Calculated properties

Q: What does DFT-PBEsol give for Cu3Ag3In2 in R-3m (+1.5% (10-10) biaxial strain) (remark: doubtful)?
A: The strain-induced change in total energy is 1.851 meV/atom.

Q: What does DFT-HSE06 give for Ba3Nb2TiO9 in P-3m1?
A: The electronic density of states near the Fermi level (within about 0.4 eV) is 0.207 states/eV per atom.

Task: estimate the DFT (LDA) result for V in Im-3m (+1% (111) biaxial strain).
Answer: calculated energy gap 0.0 eV
In experiments on unstrained V (Im-3m), the band gap is 0 eV (a metal, no gap).

Q: What does DFT-PBEsol give for Na2MgSnS4 in I-42m?
A: The incompressibility is 32 GPa.

Task: estimate the DFT-PBEsol result for Ruddlesden-Popper Ba4Zr3S10 in I4/mmm (+1.5% [110] uniaxial strain).
Answer: mean atomic volume 26 Å3/atom

Q: What does DFT-r2SCAN give for PtNi3Ge4 in Pm?
A: The unit-cell edge length a is 5.407 Å, the b-axis lattice constant is 3.517 Å, the unit cell dimension c is 5.936 Å, the density is 9.734 g/cm3, the ⟨dNN⟩ is 2.368 Å and the lattice angle β of the conventional cell is 90.11 deg.

Q: What does AM05 give for Zr2Fe2In in P4/mbm (remark: doubtful: it includes the strain energy of another functional's geometry)?
A: The formation energy per atom is -0.2 eV per atom.

Q: What does DFT-r2SCAN give for ScMo2B6 in P6/mmm?
A: The density is 6.202 g/cm3, the ⟨dNN⟩ is 1.984 Å, the unit-cell edge length a is 5.305 Å, the unit cell dimension c is 6.628 Å and the mean Mo-site bond distance (CN = 12) is 2.415 Å.

Task: estimate the PBEsol+DMFT result for NiPd2Fe in P4/mmm (+2% biaxial strain in the (001) plane).
Answer: largest long-lived d-shell local moment in the paramagnetic state 2.907 μB and highest instantaneous on-site magnetic moment of the d electrons 3.029 μB

Task: estimate the DFT-PBEsol result for TiMoSiC3 in P3m1.
Answer: electronic density of states near the Fermi level (within about 0.4 eV) 0.215 states/eV per atom

Q: What does PBEsol+D3(BJ) give for NaAs3O4Br2 in Amm2?
A: The mean atomic volume is 15 Å3/atom.

Q: What does DFT-PBEsol give for YRuAu in Imma (in the unit cell of YRuIr)?
A: The electronic density of states near the Fermi level (within about 0.2 eV) is 0.788 states/eV per atom.

Task: estimate the SCAN+rVV10 result for MgCdHg2Se4 in P3m1 (P3m1 order with 20% unlike pairs) (remark: doubtful: the gap is so narrow that the bands may be crossed or inverted).
Answer: calculated energy gap 0.1 eV

Q: What does PET-OMat-S (machine-learned potential) give for Ni2BiCuIn8 in P422?
A: The min. optical phonon freq. at Γ (imag. as negative) is -65.78 1/cm.

Q: What does DFT (LDA) give for AuCl3 in P21/c (-0.5% biaxial strain in the (001) plane) (remark: doubtful)?
A: The hole effective mass (harmonic mean over directions) is 3.185 m0.

Q: What does r2SCAN+SOC give for Ca2AsI in P3m1?
A: The calculated lowest direct bandgap is 2.484 eV.

Task: estimate the PBEsol+D3 result for CsKZn2Bi2 in P-3m1.
Answer: formation energy per atom -0.3 eV per atom

Task: estimate the DFT-r2SCAN result for Fe2In3 in P-3m1.
Answer: mean atomic volume 19 Å3/atom

Q: What does DFT-HSE06 give for PtSnSe3 in C2/m ([100], [010] shear strain component = +5.4%)?
A: The calculated lowest direct bandgap is 1.582 eV.

Task: estimate the r2SCAN+D3(BJ) result for C6H14Cl4CoP2 in P21/c.
Answer: formation energy per atom -0.4 eV per atom

Q: What does EAM (force field) give for Ni7Pd2 in P-31m?
A: The second-order elastic constant C44 is 55.05 GPa, the VRH Poisson's ratio is 0.327, the aggregate compressional wave velocity VP is 5.013 km s⁻¹, the transverse acoustic velocity vT in polycrystalline form is 2.544 km s⁻¹ and the ΘD (elastic) is 371.5 K.

Task: estimate the DFT-PBEsol result for CoNi2Zn in P4mm.
Answer: electronic density of states near the Fermi level (within about 0.2 eV) 0.861 states/eV per atom, avg. Fermi velocity vF 2.827 10⁵ m/s, spin polarization near the Fermi level -47.88 % and largest on-site spin moment 1.492 μB

Task: estimate the r2SCAN+rVV10 result for GaNF in C2/m.
Answer: average electron effective mass 0.79 m0

Task: estimate the vdW-DF3-opt2 result for SiSb4S7 in P-3m1 (remark: doubtful: the gap is so narrow that the bands may be inverted).
Answer: average electron effective mass 0.21 m0

Task: estimate the MACE-MPA-0 (machine-learned potential) result for Ag2CuIn in P4/mmm.
Answer: formation energy per atom 0.0 eV per atom

Q: What does r2SCAN+D3(BJ) give for ScSb5Te9 in P3m1?
A: The mean atomic volume is 32 Å3/atom.

Q: What does r2SCAN+D3(BJ) give for CH7N7O4 in Pc (-2% (001) biaxial strain) (remark: doubtful)?
A: The average electron effective mass is 5.93 m0.

Task: estimate the DFT-PBEsol result for BiSbO4 in I41/amd.
Answer: hole effective mass (harmonic mean over directions) 0.700 m0, Hill shear modulus 34.40 GPa, E_Hill 93.89 GPa, second-order elastic constant C11 188.5 GPa and second-order elastic constant C12 47.17 GPa

Q: What does DFT-HSE06 give for CsK2AsO4 in I-42m (+1% [110] uniaxial strain)?
A: The calculated lowest direct bandgap is 5.201 eV, the hole effective mass (harmonic mean over directions) is 3.697 m0, the strain-induced change in total energy is 0.101 meV/atom and the uniaxial stress (tension positive) is 0.159 GPa.

Task: estimate the rev-vdW-DF2 result for AgH4WNTe4 in I-4.
Answer: formation energy per atom -0.1 eV per atom

Q: What does DFT-r2SCAN give for ZrV2C in Cmcm (+2.4% (010) biaxial strain) (remark: doubtful)?
A: The strain-induced change in total energy is 18.62 meV/atom.

Q: What does AM05 give for ZnSiO3 in Ibam (-1% [001] uniaxial strain)?
A: The mean electronic dielectric constant ε∞ is 2.650 and the direction-averaged n(0) is 1.628.
Experimentally, unstrained ZnSiO3 (amorphous) has a refractive index of 1.65 (at 589 nm).